Computed values

crystal, symmetry, case, functional, remark, mean atomic volume [Å^3/atom], measured
In3AlSb4, Pm, -, DFT (PBEsol), -, 33.1, -
LiInTe2, P-3m1, +1.5% [11-20] uniaxial strain, PET-OMat-S (machine-learned potential), -, 28.1, -
BeZnSnSiP4, I-4, -, r2SCAN meta-GGA, -, 19.5, -
ordered Ba0.2Sr0.8, R-3m, -, r2SCAN meta-GGA, -, 57.4, -
Pb5SnS4Se2, P-3m1, under biaxial strain of +1.2% in the (11-20) plane, SevenNet-l3i5 (machine-learned potential), -, 28.1, -
YScIn2N4, I4/mmm, -, PET-OMat-S+D3(BJ) (machine-learned potential), -, 12.9, -
Sc2ZnO4, R3m, -, HSE06 hybrid DFT, -, 12.3, -
ScInPbBr6, P312, -, r²SCANh, -, 36.6, -
ordered In1.5Al0.5NP, Amm2, -, r2SCAN meta-GGA, -, 18.8, -
InGa2AlP2As2, Cm, -, HSE06 hybrid DFT, -, 22.9, -
Zr5GeTa2C2, I4/mmm, -, PET-MAD-S 1.6 (machine-learned potential), -, 17.7, -
YZrSnC, P6_3mc, -, SOGGA, -, 19.2, -
CaNi4GeP2, P4/mmm, -, DFT-LDA, -, 13.2, -
In2GaAlSb4, Amm2, -, PET-OMat-S (machine-learned potential), -, 33.2, -
D022 TaPd3, I4/mmm, under biaxial strain of +1.5% in the (001) plane, CHGNet 0.3.0 (machine-learned potential), -, 15.7, unstrained TaPd3 (I4/mmm): volume = 15.01 Å³/atom (diffraction)
ScIr3B2, P6/mmm, -, OFR2, -, 12.8, -
ScMoN3, Ama2, -, MACE-MPA-0 (machine-learned potential), -, 13.3, -
K2SiF2Cl4, C2/m, -, SevenNet-0 (machine-learned potential), -, 25.2, -
PtRh2Zn, Cmmm, -, DFT (PBEsol), -, 13.8, -
Zr2PbGeS6Se2, Cm, at a pressure of 3 GPa, r²SCAN+D3(BJ), -, 21.6, -
Ga2NAs, P-4m2, -, CAM-B3LYP+SOC, -, 16.3, -
CsNa2SbO4, I-42m, -, DFT (PBEsol), -, 18.0, -
OsAsSe, P2_1/c, -, optB88-vdW, -, 18.5, -
CoPt3O6, Cmmm, at a pressure of 8 GPa, MS1, not the ground state, 10.8, -
W5S6Se4, Cm, -, GFN1-xTB (tight binding), doubtful: it relaxed to a cell whose proportions differ from the given one's by over 8%, 17.6, -
Sr3Ca3GeO8, C2/m, +1.5% biaxial strain in the (001) plane, r2SCAN meta-GGA, -, 15.7, -
As4Se3, R-3m, +0.75% [1-100] uniaxial strain, BEEF-vdW, -, 24.7, -
Ba3Ti2S7, I4/mmm, at 1 GPa, optB88-vdW, -, 24.3, -
Cs2TiCl6, Fm-3m, -, r²SCAN+D3(BJ), -, 29.5, volume = 29.64 Å³/atom (diffraction)
MoRuAl, I4mm, -, r2SCAN meta-GGA, -, 14.2, -
Cs3Br2Cl, Cmcm, -, DFT (PBEsol), -, 44.5, -
La2CoSn, R3m, under biaxial strain of +0.8% in the (11-20) plane, r²SCAN+SOC, -, 25.8, -